First-principles data

Crystal & Symmetry & experiment & Functional & Mean atomic volume [A^3/atom] \\
\hline
Al₂Sn₂O₅ & P2/c & - & r2SCAN & 13.7 \\
Ni₂CoO₄ spinel & Fd3̄m & - & r2SCAN+U & 9.8 \\
AuSn₂SiAs₃ & Pc & - & r2SCAN & 24.3 \\
Cd₂Sc₂O₅ & Pbam & - & r2SCAN+rVV10 & 12.1 \\
CuTiSbS₄ & P4₁22 & - & r2SCAN+rVV10 & 19.8 \\
MoSe₃ & P1̄ & - & r2SCAN+rVV10 & 21.1 \\
ordered CuTiTa₀.₈Nb₀.₂O₅ & C2/m & - & r2SCAN & 14.3 \\
Y₂Sc₃Ni₃ & R3m & - & r2SCAN & 19.4 \\
2H-NbSe₂ & P6₃/mmc & volume = 21.44 Å³/atom (diffraction) & r2SCAN+rVV10 & 22.6 \\
Fe2Se3 & C2/m & - & r2SCAN+rVV10 & 24.4 \\
YFeSc₂O₆ & Pc & - & r2SCAN+U & 11.3 \\
Ag2SnTe2S & Cmc21 & - & r2SCAN+rVV10 & 29.6 \\
ZnCrF₄ & Cmmm & - & r2SCAN+U & 12.1 \\
CsAg & Pm-3m & - & r2SCAN & 43.6 \\
BaLa₂MnO₆ & Cmcm & - & r2SCAN+U & 15.3 \\
ThVO4 & Cmc21 & - & HSE06 & 11.9 \\